Calculated properties

FeCu4CoAl6 (Amm2); PET-OMat-S (machine-learned potential); K_0: 130 GPa
Pt2NbW (Cmmm), lattice fixed to that of WMoPt2; r²SCAN; K_0: 324 GPa
LaKSSe (R3m); MACE-MPA-0 (machine-learned potential); K_0: 32 GPa
Cs2AgAuTe2 (P-6m2); vdW-DF3-opt1; K_0: 30 GPa
ScKS2 (P6_3/mmc); MACE-MPA-0 (machine-learned potential); K_0: 48 GPa
rhombohedral MoLu6O12; PBEsol0; K_0: 171 GPa
Ag2HgSiSeTe3 (Cm); MACE-MPA-0+D3(BJ) (machine-learned potential); K_0: 42 GPa
GaCsCl3 (Pm-3m), relaxed from Pm-3m; GGA-PBEsol; K_0: 36 GPa
CoLaAs (I4_1md), lattice fixed to that of LaPtAs; GGA-PBEsol; K_0: 54 GPa
AuEuTeF (P4/nmm); r²SCAN; K_0: 59 GPa
NbIr3 (Pm-3m); r²SCAN; K_0: 338 GPa
HfAc2N2Se2 (I4/mmm); GGA-PBEsol; K_0: 103 GPa
Pt3Sc2Ca (P4/mmm); GGA-PBEsol; K_0: 112 GPa
SrSiOSe2 (P2_12_12_1); r²SCAN; K_0: 27 GPa
face-centered cubic Ar; HSE06+D3; K_0: 1 GPa; vs experimental value: bulk modulus = 2.83 GPa (solid)
Al4NiPtRu2 (P4mm); PET-OMat-S (machine-learned potential); K_0: 181 GPa
Hf3NbCN2 (Imm2); PET-OMAD-S (machine-learned potential); K_0: 214 GPa
Ga2SSeTe (Cm); GGA-PBEsol; K_0: 30 GPa
TiNbInC (P-3m1); GGA-PBEsol; K_0: 156 GPa
Ta3Nb4 (I4/mmm); MACE-MPA-0 (machine-learned potential); K_0: 172 GPa
Fe5Mo (P-62m); MACE-MPA-0 (machine-learned potential); K_0: 95 GPa
SnCa2O4 (I4/mmm), 16 GPa; GGA-PBEsol (remark: doubtful: two programs disagree under PBEsol); K_0: 198 GPa; vs experimental value: SnCa2O4 (orthorhombic Pb2PtO4-type, Pbam): bulk modulus = 125 GPa (300 K, high-pressure synchrotron powder XRD)
HgCd5Se4Te2 (P3m1); PET-OMat-S+D3(BJ) (machine-learned potential); K_0: 45 GPa
AgCuHgZrS4 (I-4); PET-OMAD-S (machine-learned potential); K_0: 68 GPa
GaTiBr6 (R-3); DFT-LDA; K_0: 36 GPa
Zr3TiS6Se2 (R-3m); vdW-DF2; K_0: 41 GPa
BiPd6Ta (P4/mmm); GGA-PBEsol; K_0: 177 GPa
CdAg7 (Fm-3m); SevenNet-0 (machine-learned potential); K_0: 87 GPa
Sn3Si4C2Ge5 (R3m); PET-OMAD-S (machine-learned potential); K_0: 76 GPa
Al6Ti (C2/m); HSE; K_0: 91 GPa
NbNa3Se2Te2 (Fmm2); PET-OMat-S (machine-learned potential); K_0: 17 GPa
Zr2Sn2O (P4/mmm); SevenNet-0 (machine-learned potential) (remark: doubtful: the cell is unstable against strain in DFT); K_0: 95 GPa